Simulation summary

Mg-Nb-Ir compound MgNb2Ir3 (space group P4/mmm); WC; electronic DOS in a window of about ±0.2 eV centered on the Fermi energy: 0.804 states/eV per atom
Sn3TeS2Se3 (space group P3m1); HSE06 hybrid DFT; electronic DOS in a window of about ±0.2 eV centered on the Fermi energy: 0.103 states/eV per atom
Sc2Se (space group P63/mmc); r2SCAN+rVV10; electronic DOS in a window of about ±0.2 eV centered on the Fermi energy: 1.728 states/eV per atom
Ti3Se (space group Cmcm), on the lattice of Ti3S; DFT (PBEsol); electronic DOS in a window of about ±0.2 eV centered on the Fermi energy: 0.705 states/eV per atom
Pt-Ni compound PtNi (space group R-3m), biaxially strained by +1% in the (11-20) plane; GAM; electronic DOS in a window of about ±0.2 eV centered on the Fermi energy: 1.670 states/eV per atom; Fermi velocity averaged over the Fermi surface: 2.929 10⁵ m/s; spin polarization P close to the Fermi level: -77.02 %; maximum local spin moment: 0.867 Bohr magnetons; energy relative to the unstrained structure: 2.828 meV/atom; average in-plane normal stress (+ tensile, − compressive): 3.557 GPa [observed: unstrained Ni0.5Pt0.5 (alloy, Fm-3m): ordered moment 0.28 μB (for Ni, magnetic diffuse neutron scattering)]
TiSiSb (space group P4/nmm); SCAN; electronic DOS in a window of about ±0.2 eV centered on the Fermi energy: 0.434 states/eV per atom
MnFe2ZnN (manganese iron zinc nitride) (space group P4/mmm), biaxially strained by +1% in the (110) plane; r2SCAN+rVV10; electronic DOS in a window of about ±0.2 eV centered on the Fermi energy: 0.455 states/eV per atom; spin polarization P close to the Fermi level: -66.19 %; maximum local spin moment: 3.237 Bohr magnetons; energy relative to the unstrained structure: 2.168 meV/atom; average in-plane normal stress (+ tensile, − compressive): 3.046 GPa
Y-Ni-Ga compound Y2Ni2Ga (space group Immm), biaxially strained by -0.75% in the (001) plane; DFT-LDA; electronic DOS in a window of about ±0.2 eV centered on the Fermi energy: 0.716 states/eV per atom; energy relative to the unstrained structure: 1.140 meV/atom; average in-plane normal stress (+ tensile, − compressive): -1.217 GPa
Pt-Cd compound Pt3Cd2 (space group P-3m1); HSE06 hybrid DFT; electronic DOS in a window of about ±0.2 eV centered on the Fermi energy: 0.435 states/eV per atom
La-Ca-Cu-Ga compound LaCaCu2Ga2 (space group P-3m1); DFT-LDA; electronic DOS in a window of about ±0.2 eV centered on the Fermi energy: 0.869 states/eV per atom
Hf2NbAg (space group P4/mmm); DFT-LDA; electronic DOS in a window of about ±0.2 eV centered on the Fermi energy: 0.923 states/eV per atom; Fermi velocity averaged over the Fermi surface: 3.833 10⁵ m/s
Ta-Pt compound Ta2Pt (space group I4/mcm); MS-PBEl; electronic DOS in a window of about ±0.2 eV centered on the Fermi energy: 0.654 states/eV per atom
V6Ge2P (space group P-62m); TPSS; electronic DOS in a window of about ±0.2 eV centered on the Fermi energy: 1.038 states/eV per atom
Hg-Al compound Hg2Al (space group P2_1/m), in the unit cell of Ag2Al; r2SCAN meta-GGA; electronic DOS in a window of about ±0.2 eV centered on the Fermi energy: 0.313 states/eV per atom
Y2GaTe (yttrium gallium telluride) (space group R-3m); WC; electronic DOS in a window of about ±0.2 eV centered on the Fermi energy: 0.411 states/eV per atom; Fermi velocity averaged over the Fermi surface: 5.277 10⁵ m/s
Rh-Pb compound RhPb2 (space group Fm-3m); DFT (PBEsol); electronic DOS in a window of about ±0.2 eV centered on the Fermi energy: 0.502 states/eV per atom; Fermi velocity averaged over the Fermi surface: 7.444 10⁵ m/s